Formula, Symmetry, System, Theory, Remark, Ionization potential [eV], lab value
BiScSe2Te, "R3m, No. 160", "nanosheet, 2L", PBE+D3(BJ), doubtful, 5.66, -
Sn3GeS4Se4, -, nanosheet, LDA, doubtful, 6.37, -
cubic cadmium(II) sulfide (110) surface, "F-43m, No. 216", 6.2 Å thin film, LDA, -, 5.91, "CdS (phase not stated): ionisation energy 6.7 eV (single crystal, (110) face, 1x1 surface)"
Ga2AlN3, P3m1, "(11-20) surface, 7.9 Å film", PBE0@PBE, -, 6.90, -
Hg2STe (11-20) surface, "R3m, No. 160", 6.6 Å thin film, GGA-PBEsol, -, 5.21, -
BN, P-6m2, "sheet, 1 layer", r²SCAN, -, 6.07, -
zinc-blende SiGe (110) surface, -, H-terminated 3.9 Å slab, PW91, -, 5.05, -
layered hexagonal aluminium nitride (11-20) surface, -, 9.9 Å thin film, GGA-PBEsol, -, 4.75, "AlN (P63mc): ionisation energy 9.5 eV (air-exposed epitaxial film, unchanged after sputter and anneal, synchrotron ARUPS)"
B1 rubidium hydride (110) surface, -, 8.4 Å thin film, optB86b-vdW, -, 3.30, -
MgZn2S3, -, "(010) film, about 12 Å thick ({110} on the underlying cubic axes), with Te for the outermost S", PBE+D3(BJ), -, 4.51, -
antifluorite dipotassium telluride (111) surface, -, 14.3 Å thin film, GGA-PBE, -, 3.52, -
WS2, P63/mmc, "sheet, 3 layers", r²SCAN, -, 5.31, "WS2 (R3m): ionisation energy 5.74 eV (film, 1 layer)"
In2SeS, R3m, "sheet, 2 layers", r²SCAN, doubtful, 6.00, -
Mg2ZnO3 (010) surface, "Immm, No. 71", 8.6 Å thin film, r²SCAN+rVV10, -, 5.16, -
rhombohedral BiAlO3, R3c, "(11-20) surface, 10.8 Å film", GGA-PBEsol, -, 5.81, -
MgFeF4, Cmmm, "(100) surface, 10.0 Å film", HSEsol, -, 6.00, -
KSbO3, R-3, "(11-20) surface, 8.2 Å film", r²SCAN, -, 6.55, -
SnPtSe4, "P2/m, No. 10", "nanosheet, 2L", optB88-vdW, -, 5.79, -
antifluorite lithia (111) surface, -, 10.7 Å thin film, GGA-PBEsol, -, 3.98, -
InGaNAs (11-20) surface, "R3m, No. 160", 3.7 Å thin film, r²SCAN, -, 5.44, -
BiSbSe3, "C2/m, No. 12", "nanosheet, 1 ML", revPBE+D3(BJ), -, 5.58, -
InGaSSe, "R3m, No. 160", "nanosheet, 2L", r²SCAN+D3(BJ), doubtful, 6.47, -
chalcopyrite magnesium silicon arsenide (110) surface, -, 6.3 Å thin film, r²SCAN, -, 5.26, -
GeSi2N4, P21/m, "(010) surface, 4.4 Å film", rev-vdW-DF2, -, 6.11, -
Ga5P3As2 (11-20) surface, "R3m, No. 160", 4.0 Å thin film, LDA, -, 5.57, -
MgZnTe2 (11-20) surface, "R3m, No. 160", 8.8 Å thin film, GGA-PBEsol, -, 5.55, -
GaAl4Sb5, Imm2, "(100) surface, 8.7 Å film", revTPSS, -, 4.86, -
rock-salt tin monotelluride (001) surface, "Fm-3m, No. 225", 6.3 Å thin film, LDA, -, 4.17, -
nadorite (PbSbO2Cl), -, "(100) surface, 11.4 Å thin film", GGA-PBE, -, 6.10, -
Tl3Cl2I (11-20) surface, "P-6m2, No. 187", 9.2 Å thin film, PBE0@PBE, -, 6.25, -
LiSrSb (010) surface, "Pnma, No. 62", 9.5 Å thin film, LDA, -, 3.27, -
TlSe, I4/mcm, "(101) surface, 7.8 Å film", LDA, "doubtful: the cells may differ in a second way, such as a distortion that only some of them made, so their differences needn't come from the stated change", 4.99, -